{"compound": "Al2CaSe4", "space_group": "Cccm, #66", "method": "r²SCAN+rVV10", "net moment [μB per atom]": 0.00}
{"compound": "LaCu3Ga4O12", "space_group": "C2/m", "method": "r²SCANh", "band gap by r2SCANh [eV]": 2.02}
{"compound": "O11S3Th", "space_group": "C2, #5", "method": "DD-r²SCANH with spin-orbit coupling", "excess of the least direct gap over the band gap by DD-r2SCANH [eV]": 0.06}
{"compound": "Bi2GaInO6", "space_group": "Cm, #8", "method": "vdW-DF3-opt2", "density [g/cm³]": 7.95, "energy above competing phases [meV/atom]": 56}
{"compound": "GdCo2P2", "space_group": "I4/mmm", "method": "r²SCAN", "net moment [μB per atom]": 1.73}
{"compound": "F2INaPb", "space_group": "Cmcm, #63", "method": "HSE06+D3", "calculated least direct gap [eV]": 4.23, "density [g/cm³]": 6.12, "energy above competing phases [meV/atom]": 24}
{"compound": "CrFO", "space_group": "P3m1, #156", "method": "HSE", "calculated band gap [eV]": 4.06}
{"compound": "C3Ca3IrN3", "space_group": "P6_3/m, #176", "method": "r²SCAN", "calculated band gap [eV]": 0.95}
{"compound": "SbBr5", "space_group": "P63/mmc", "method": "HSE", "calculated band gap [eV]": 1.09}
{"compound": "CrO3Sr2", "space_group": "Immm, #71", "method": "r²SCAN+U", "largest atomic moment [μB]": 2.78, "magnetisation [T]": 0.00, "lead of parallel spins over the best other order [meV per magnetic atom]": -213}
{"compound": "Cu4ZnZr", "space_group": "F-43m, #216", "method": "r²SCAN", "density [g/cm³]": 8.39, "cohesive energy [eV/atom]": 3.97, "states at Fermi level [per eV per atom]": 0.18}
{"compound": "Ag2BaS4Si", "space_group": "I-42m, #121", "method": "HSE", "calculated band gap [eV]": 2.03, "experimental value": "band gap 2.2 eV (powder, diffuse reflectance)"}